## Pb2SnSTe2 (No. 164)
r2SCAN results
E_form: -0.46 eV atom⁻¹

## Na3In3Se4S2 (No. 12)
SOGGA11 results
E_form: -0.78 eV atom⁻¹

## Ca4Sc6O13 (No. 217)
PBEsol results
E_form: -3.20 eV atom⁻¹

## CoPtNiSi3 (No. 160)
PBEsol results
E_form: -0.43 eV atom⁻¹

## Na2YSbO4 (P2/m)
HSE06 results
E_form: -2.01 eV atom⁻¹

## LiInSe2 (R-3m)
r2SCAN results
E_form: -0.99 eV atom⁻¹

## CoPt5 (No. 123)
r2SCAN+rVV10 results
E_form: -0.07 eV atom⁻¹

## Cs2LiGaCl6 (No. 164)
PBEsol results
E_form: -1.74 eV atom⁻¹

## AgTlTe (P4/nmm)
PET-OMat-S (machine-learned potential) results
E_form: -0.23 eV atom⁻¹
experiment: AgTlTe (Pnma): formation enthalpy -64 kJ/mol, or -0.22 eV per atom (at 298 K, by electromotive force measurements)

## MoAg (P21/m)
SCAN results
remark: doubtful: it includes the strain energy of another functional's geometry
E_form: 0.43 eV atom⁻¹

## Tl3PO4 (P63)
r2SCAN results
E_form: -1.68 eV atom⁻¹

## HfNi2Si2 (No. 139)
PBEsol results
E_form: -0.83 eV atom⁻¹

## Nb2MoAl (No. 131)
PET-OMAD-S (machine-learned potential) results
E_form: -0.19 eV atom⁻¹

## Sr2Rh2GeSi (P4mm)
HSE06 results
remark: doubtful: it includes the strain energy of another functional's geometry
E_form: -0.86 eV atom⁻¹

## Hf2CoZnGe2 (P3m1)
LDA results
E_form: -0.57 eV atom⁻¹

## HgAs2 (No. 69)
RPA@r2SCAN results
E_form: 0.30 eV atom⁻¹